Computed values

KAuS2 (Pmmm) by PET-OMat-S (machine-learned potential) -> lowest optical phonon at the zone centre (negative if imaginary) 69.00 cm⁻¹, mean lattice thermal conductivity at 300 K 2.150 W/(m K), mean lattice thermal conductivity at 300 K with a single isotope of each element 2.171 W/(m K)
Mg₂CdZn₃Se₆ (P3m1, trigonal) by PET-OMat-S (machine-learned potential) -> energy of formation -0.9 eV per atom
Ti₄Mo₃Ir (Pmmm, orthorhombic) by MACE-MPA-0 (machine-learned potential) -> energy of formation -0.3 eV per atom
Sc₃In₃Ga₂N₈ (P2/m, monoclinic) by r2SCAN -> mean electronic relative permittivity 8.457, long-wavelength refractive index (mean over directions) 2.908
ZrNbWAl₉ (Fmm2, orthorhombic) by PBEsol (remark: doubtful) -> electron-phonon coupling constant λ 0.108, electrons' mean free path at 300 K 18.65 nm
Pb₂Sn₂SeTe₃ (R3m, rhombohedral), (0001) in-plane biaxial strain of +1%, no out-of-plane cell relaxation by r2SCAN (remark: without LO-TO splitting) -> top optical phonon 136 cm⁻¹
Ra₂LaAsO₆ (Fm3̄m, cubic) by PET-MAD-S 1.6 (machine-learned potential) -> shear modulus (Hill average) 62.03 GPa, Young's modulus (Hill average) 160.0 GPa, Poisson's ratio (Hill average) 0.289, longitudinal speed of sound in a polycrystal 5.046 km/s, transverse speed of sound in a polycrystal 2.747 km/s, elastic Debye temperature 366.8 K
AuIn2Ga (R3m) by AM05 -> volume 23 Å³ per atom
Ba₂WO₅ (Pnma, orthorhombic), uniaxial [001] strain of +3%, laterally clamped by PBEsol (remark: without LO-TO splitting) -> top optical phonon 820 cm⁻¹
D022 NbAl₃, -2.4% equibiaxial strain in (110) by PBEsol+DMFT -> largest lasting moment of a d shell in the paramagnet 0.038 μB, largest instantaneous moment of a d shell 1.693 μB, mass enhancement of the quasiparticles 1.081
GaAl₅P₅As (Cm, monoclinic) by optB88-vdW -> volume 21 Å³ per atom
GeBi₄Te₇ (P3̄m1, trigonal), uniaxial [112̄0] strain of -2.4% by GW (G0W0@PBEsol) -> theoretical smallest direct gap 0.795 eV [experiment: unstrained GeBi4Te7 (P-3m1): band gap = 0.21 eV (electrical resistivity)]
Rh₃As₂ (P4̄m2, tetragonal) by vdW-DF-cx -> theoretical band gap 0.0 eV
MgNiO₂ (I4₁/amd, tetragonal) by r2SCAN (remark: not the ground state) -> net moment 0.5 μB per atom
HfZnGa₂ (P4/mmm, tetragonal) by HSE06 -> elastic Debye temperature 348.1 K
Hg₂Be₄S₃Se₃ (P3m1, trigonal) by evGW0@PBEsol -> theoretical smallest direct gap 1.998 eV
Sc₄P₃Se (Pm3̄m, cubic), fixed Sc₄As₃Se cell by HSE12s -> theoretical band gap 0.0 eV
SrMgZrPt₂ (I4̄m2, tetragonal) by r2SCAN+rVV10 -> density of states within about 0.2 eV of the Fermi level 0.725 states/eV per atom
Ga₂In₂AlN₅ (R3̄m, rhombohedral), fixed Sc₂In₂AlN₅ cell by PBEsol -> lowest optical phonon at the zone centre (negative if imaginary) -61.92 cm⁻¹
Mg₂Cd₃ZnTe₆ (P4̄m2, tetragonal) by PBEsol -> mean electron mass 0.10 electron masses
TiNbAl4 (F-43m) by OFR2 -> energy of formation -0.3 eV per atom
GaAlSb₂ (R3m, rhombohedral), -1.2% equibiaxial strain in (0001) by MS0 -> volume 29 Å³ per atom
LuVO₄ (Cmcm, orthorhombic) by HSE06 -> theoretical band gap 4.9 eV [experiment: LuVO4 (I41/amd): band gap = 3.76 eV (optical absorption)]
NbOsSb (F4̄3m, cubic) by PBEsol+DMFT -> largest lasting moment of a d shell in the paramagnet 0.000 μB, largest instantaneous moment of a d shell 1.671 μB
zinc-blende ZnSe (F-43m), +2.25% uniaxial strain along [110] by GLLB-SC -> theoretical smallest direct gap 2.158 eV [experiment: unstrained ZnSe (F-43m): band gap = 2.8 eV (bulk)]
Li2Ga2Se3Te (C2), +2% biaxial strain in the (010) plane by HSE06 -> theoretical band gap 2.9 eV
TaAg2Cu3 (P4mm) by HSEsol+SOC -> theoretical band gap 0.0 eV
BaCaAg₂Zn₂ (P3̄m1, trigonal) by PET-MAD-S 1.6 (machine-learned potential) -> lowest optical phonon at the zone centre (negative if imaginary) 58.64 cm⁻¹
Zn₄CdS₅ (I4̄m2, tetragonal) by HSE06 -> theoretical smallest direct gap 2.953 eV, hole mass (harmonic mean over directions) 0.435 m_e [experiment: Zn4CdS5 (alloy, F-43m): band gap = 3.25 eV (film, 190 nm, optical absorption)]
V2Al (I4/mmm) by HSE06 (remark: doubtful: it includes the strain energy of another functional's geometry) -> energy of formation -0.3 eV per atom
SrCaSnO₄ (Pmc2₁, orthorhombic) by PBEsol+D3(BJ) -> mean electron mass 0.36 electron masses
ZrSi₄C₅ (P3m1, trigonal) by r2SCAN -> lowest optical phonon at the zone centre (negative if imaginary) 29.91 cm⁻¹